Measurements on SiS2 (I-42d) find a volume of 21.34 Å³/atom (diffraction).
Q: What does HSE06+D3(BJ) give for silicon disulfide in P42/nmc?
A: The V/N is 19.9 Å3/atom.

Q: What does GGA-PBEsol give for Ag2ZnSnSTe3 in Cm (-1% biaxial strain in the (001) plane)?
A: The V/N is 28.5 Å3/atom.

In experiments on C3H9ClSi (P21/m), the volume is 11.72 Å³/atom (157 K, diffraction).
Q: What does r2SCAN+D3(BJ) give for C3H9ClSi in P21/m?
A: The V/N is 10.8 Å3/atom.

Task: estimate the SevenNet-l3i5 (machine-learned potential) result for LiNaO6SnTe in R3.
Answer: V/N 13.1 Å3/atom

Q: What does rev-vdW-DF2 give for AlGaIn2Se6 in R3m (uniaxially strained by +1.5% along [11-20])?
A: The V/N is 26.0 Å3/atom.

In experiments on InN (P63mc) at ambient pressure, the volume is 15.39 Å³/atom (diffraction).
Q: What does vdW-DF-C09 give for InN in F-43m (at 5 GPa)?
A: The V/N is 15.4 Å3/atom.

Q: What does HSE12 give for Au4CuGa in Cmmm (remark: doubtful: it relaxed to a cell whose proportions differ from the given one's by over 8%)?
A: The V/N is 16.2 Å3/atom.

Experiment gives unstrained SrRuO3 (Pnma) a volume of 12.08 Å³/atom (diffraction).
Q: What does GGA-PBEsol give for tetragonal SRO in I4/mcm (under biaxial strain of +2.4% in the (100) plane)?
A: The V/N is 12.2 Å3/atom.

Q: What does r2SCAN+rVV10 give for Ca4Ni4Al in C2/m?
A: The V/N is 20.1 Å3/atom.

Task: estimate the EAM (force field) result for Al2Ti2W in C2/m (under biaxial strain of +1.2% in the (001) plane) (remark: doubtful: it relaxed to a cell whose proportions differ from the given one's by over 8%).
Answer: V/N 18.0 Å3/atom

Task: estimate the r²SCAN result for MgZn7Te8 in I-42m.
Answer: V/N 29.2 Å3/atom

Task: estimate the r²SCAN result for Al4CoCu2 in P4/mmm.
Answer: V/N 13.6 Å3/atom